Computed values

1. NaMoN₂ (P6₃/mmc, hexagonal): r²SCAN formation energy per atom -0.5 eV per atom
2. cubic Na₂S: r²SCAN formation energy per atom -1.3 eV per atom [experiment: formation enthalpy -366.2 kJ/mol (298 K, evaluated thermochemical data)]
3. Eu₇O₅(OH)₄ (R3̄m, rhombohedral): PBE formation energy per atom -2.3 eV per atom
4. Cu₂NiO₃ (Pmmn, orthorhombic): r²SCAN formation energy per atom -0.9 eV per atom
5. Gd2NiSi3 (C2221): r²SCAN formation energy per atom -0.8 eV per atom
6. RbVCl₃ (P6₃/mmc, hexagonal): r²SCAN formation energy per atom -2.0 eV per atom
7. Rb₂ReO₄ (C2/m, monoclinic): r²SCAN formation energy per atom -1.9 eV per atom
8. Th₂W₂Fe₁₅ (R3̄m, rhombohedral): r²SCAN formation energy per atom 0.1 eV per atom
9. MnV3O6 (P1): r2SCAN+U formation energy per atom -2.4 eV per atom
10. RbBiO3 (Cmmm): r2SCAN+rVV10 formation energy per atom -1.3 eV per atom
11. Cu₃Be₂Zn (P4/mmm, tetragonal): r²SCAN formation energy per atom -0.1 eV per atom
12. Ca₅B₃C₃N₃ (R3m, rhombohedral): r2SCAN+rVV10 formation energy per atom -0.6 eV per atom
13. BeCl₂ (I2₁3, cubic): r²SCAN formation energy per atom -1.6 eV per atom [experiment: BeCl2 (phase not stated): formation enthalpy -122 kcal/mol]
14. Rb₂SiOSe₂ (C2/m, monoclinic): HSEsol formation energy per atom -1.6 eV per atom
15. K₂AuAs (P3₁21, trigonal): r²SCAN formation energy per atom -0.6 eV per atom
16. Cs₇GdO₄S (R3, rhombohedral): PBE formation energy per atom -1.4 eV per atom